* VReTe4 [P-6m2], external pressure of 0.5 GPa: HSEsol maximum local spin moment 1.781 Bohr magnetons
* 1T-hafnium disulfide [P-3m1], +1% biaxial strain in (0001), no Poisson relaxation: LDA frequency of the lowest Γ-point optical mode (negative values denote imaginary frequencies) 152.3 cm⁻¹
* Sb3GaAs4 [P3m1], at 1 GPa: GGA-PBEsol near-Fermi-level density of states (DOS, window half-width ≈ 0.2 eV) 0.329 states/eV per atom
* Ti3Co3Ge2Si [P-62m]: GGA-PBE near-Fermi-level density of states (DOS, window half-width ≈ 0.2 eV) 0.845 states/eV per atom, maximum local spin moment 0.000 Bohr magnetons
* Be4TeS7 [F-43m]: PBE+D3(BJ) calculated electronic band gap 0.00 eV
* Rb2SrSnIBr5 [Pmmm], external pressure of 0.5 GPa: GGA-PBEsol maximum first-shell bond length around rubidium 4.311 angstrom, volumetric change -2.448 %
* InGaAl2N4 [P3m1]: GW (G0W0 from PBE) calculated electronic band gap 2.15 eV
* wurtzite indium arsenide, +2% (0001) biaxial strain: GGA-PBEsol lattice parameter a 4.382 angstrom, cell length c 6.978 angstrom, density 5.431 g/cm^3, mean nearest-neighbour (NN) spacing 2.650 angstrom, shortest As–X distance (X in the first shell) 2.650 angstrom, maximum first-shell bond length around arsenic 2.665 angstrom; vs measured: unstrained InAs (F-43m): density = 5.67 g/cm³; unstrained InAs (wurtzite, P63mc): a = 4.274 Å
* face-centered cubic cobalt: LDA net magnetization 1.57 Bohr magnetons per atom; vs measured: saturation moment per atom = 1.7 μB (fcc, approximate value)
* wurtzite InN [P63mc], -2.25% biaxial strain in the (10-10) plane, other dimensions held: GGA-PBE strain-induced change in total energy 15.98 meV/atom, avg. in-plane stress (+ = tension) -7.020 GPa
* rock salt gallium nitride [Fm-3m], -1.5% (001) biaxial strain: GFN1-xTB (tight binding) average volume per atom 10.8 Å3/atom; vs measured: unstrained GaN (P63mc): volume = 11.52 Å³/atom (diffraction)
* monoclinic indium monoselenide, uniaxial ε_[010] = +2.25%, ε_⊥ = 0: PET-OMAD-S+D3(BJ) (machine-learned potential) (remark: without LO-TO splitting) maximum zone-center phonon frequency (no LO-TO splitting) 217 cm⁻¹; vs measured: unstrained InSe (γ (3R), R3m): highest zone-centre phonon = 225 cm⁻¹ (single crystal, A1 nonpolar mode, Raman scattering)
* SnGeSiS6 [Cc], -3% biaxial strain in (001), no Poisson relaxation: LAK (remark: doubtful) orientationally averaged effective hole mass (harmonic average) 1.127 mₑ
* In7P6As [Imm2], ε_[001] = -1%, uniaxial: GFN1-xTB (tight binding) average volume per atom 26.7 Å3/atom
* Si5GeN8 [Pm], ε_[100] = -1.5%, uniaxial: HSE06@PBE calculated electronic band gap 5.44 eV
* CdZnSn2O6 [R3], -0.5% biaxial strain in the (0001) plane: SevenNet-0 (machine-learned potential) strain-induced change in total energy 0.566 meV/atom, avg. in-plane stress (+ = tension) -1.416 GPa